mBEEF run on CsTaI6 (cesium tantalum iodide) [C2/m, monoclinic] (remark: doubtful) finished: direction-averaged hole mass m_h (harmonic mean) = 1.229 mₑ
WC run on SnHgZn2S4 (tin mercury zinc sulfide) [I-42m, tetragonal], -1% (001) biaxial strain finished: direction-averaged hole mass m_h (harmonic mean) = 1.341 mₑ
rVV10 run on C18H10Cl2Bi2 [P2_1/c, monoclinic] (remark: doubtful) finished: direction-averaged hole mass m_h (harmonic mean) = 2.014 mₑ
optB88-vdW run on C22H25Br2NO2S2Sn [P-1, triclinic] finished: direction-averaged hole mass m_h (harmonic mean) = 3.755 mₑ
DFT-LDA run on B2AsP [P-4m2, tetragonal] finished: direction-averaged hole mass m_h (harmonic mean) = 0.266 mₑ
DFT (PBEsol) run on YLa2O4Cl [P4/mmm] (remark: doubtful) finished: direction-averaged hole mass m_h (harmonic mean) = 1.712 mₑ
WC run on delta-vanadyl phosphate, +1% uniaxial strain parallel to [001] (remark: doubtful) finished: direction-averaged hole mass m_h (harmonic mean) = 6.438 mₑ
SCAN run on SrMgYTaO6 [F-43m] finished: direction-averaged hole mass m_h (harmonic mean) = 1.157 mₑ
DFT (PBEsol) run on ordered Hg0.2Zn0.8Te [R3m, rhombohedral] finished: direction-averaged hole mass m_h (harmonic mean) = 0.149 mₑ
MS2 run on Sr2HFBr2 [P-4m2] (remark: doubtful) finished: direction-averaged hole mass m_h (harmonic mean) = 1.490 mₑ
vdW-DF-cx run on tetragonal strontium nickel tungstate, +2% strain along [001], no Poisson relaxation finished: direction-averaged hole mass m_h (harmonic mean) = 0.781 mₑ, largest on-site spin moment = 1.567 Bohr magnetons; vs measured: Sr2NiWO6 (I4/m): ordered moment = 1.9 μB (for Ni, give or take 0.2, at 1.5 K, by neutron diffraction, on a powder)
r²SCAN+D3(BJ) run on B5P2AsSb2 [Imm2, orthorhombic] finished: direction-averaged hole mass m_h (harmonic mean) = 0.230 mₑ
HSE06+D3 run on C18H16O4S2 [P2_1/c, monoclinic] (remark: doubtful) finished: direction-averaged hole mass m_h (harmonic mean) = 4.397 mₑ
MS2 run on BaSrRhH5 (barium strontium rhodium hydride) [Imm2, orthorhombic] finished: direction-averaged hole mass m_h (harmonic mean) = 1.921 mₑ
DFT (PBEsol) run on Cd2Mg4S5Se [P3m1, trigonal] finished: direction-averaged hole mass m_h (harmonic mean) = 0.439 mₑ
DFT (r2SCAN) run on ordered Ga0.75Al0.25N [P3m1, trigonal], +1.6% strain along [0001], no Poisson relaxation finished: direction-averaged hole mass m_h (harmonic mean) = 0.622 mₑ, energy relative to the unstrained structure = 3.457 meV per atom, applied uniaxial stress (σ > 0 for tension) = 6.392 GPa
PBEsol+D3(BJ) run on SrCaMgPAs [Cmc2_1, orthorhombic], (100)-plane biaxial strain: +3.6%, cell clamped out of plane finished: direction-averaged hole mass m_h (harmonic mean) = 0.390 mₑ
revTPSS run on cubic Ba2BiTaO6, under 10 GPa pressure finished: direction-averaged hole mass m_h (harmonic mean) = 0.343 mₑ
DFT (r2SCAN) run on Bi2MoO6 (bismuth molybdenum oxide) [Aea2, orthorhombic] (remark: doubtful) finished: direction-averaged hole mass m_h (harmonic mean) = 2.491 mₑ
rVV10 run on C18Cl12 [C2/c, monoclinic] finished: direction-averaged hole mass m_h (harmonic mean) = 5.771 mₑ, polycrystalline shear modulus in the Voigt-Reuss-Hill approximation = 4.77 GPa, Hill-averaged Young's modulus = 12.27 GPa, Poisson's ratio (Voigt–Reuss–Hill average) = 0.286
r²SCAN+D3(BJ) run on carbon disulfide [Cmce, orthorhombic], under 1 GPa pressure (remark: doubtful) finished: direction-averaged hole mass m_h (harmonic mean) = 0.982 mₑ
SCAN+rVV10 run on C4H4Cl2HgN2O [P21/c], at 4.5 GPa (remark: doubtful) finished: direction-averaged hole mass m_h (harmonic mean) = 5.179 mₑ
mBJ run on ordered MgSi0.5Ge0.5PAs [P1, triclinic], 58% unlike-species pairs, P1 ordering finished: direction-averaged hole mass m_h (harmonic mean) = 0.385 mₑ
DFT-LDA run on cinnabar (mercury sulfide) [P3_221, trigonal], under 0.5 GPa pressure finished: direction-averaged hole mass m_h (harmonic mean) = 0.458 mₑ
mBJ run on ordered Cs0.25K0.25Na0.5MgP [I4mm, tetragonal] (remark: doubtful) finished: direction-averaged hole mass m_h (harmonic mean) = 0.935 mₑ
DFT-LDA run on Pb2SnZnS4 (lead tin zinc sulfide) [Pm, monoclinic] finished: direction-averaged hole mass m_h (harmonic mean) = 0.636 mₑ
SCAN+rVV10 run on AgAlSiTe4 [I-4, tetragonal], +2.4% strain along [001], no Poisson relaxation finished: direction-averaged hole mass m_h (harmonic mean) = 0.299 mₑ, energy relative to the unstrained structure = 2.793 meV per atom, applied uniaxial stress (σ > 0 for tension) = 1.254 GPa
mTASK run on C3H6S [P21/c], at 3 GPa (remark: doubtful) finished: direction-averaged hole mass m_h (harmonic mean) = 2.515 mₑ
PBEsol+D3(BJ) run on AlPSSe3 [P1, triclinic] (remark: doubtful) finished: direction-averaged hole mass m_h (harmonic mean) = 0.875 mₑ
DFT (r2SCAN) run on copper aluminum ditelluride [I-42d, tetragonal], -3% (001) biaxial strain finished: direction-averaged hole mass m_h (harmonic mean) = 0.299 mₑ, energy relative to the unstrained structure = 12.23 meV per atom, average in-plane stress (tensile positive) = -2.397 GPa
DFT (PBEsol) run on W3CrO12 (tungsten chromium oxide) [Cm, monoclinic] (remark: doubtful: the cells may differ in a second way, such as a distortion that only some of them made, so their differences needn't come from the stated change) finished: direction-averaged hole mass m_h (harmonic mean) = 1.674 mₑ
GAM run on wolframite-type zinc tungstate, +1% (010) biaxial strain (remark: doubtful) finished: direction-averaged hole mass m_h (harmonic mean) = 2.165 mₑ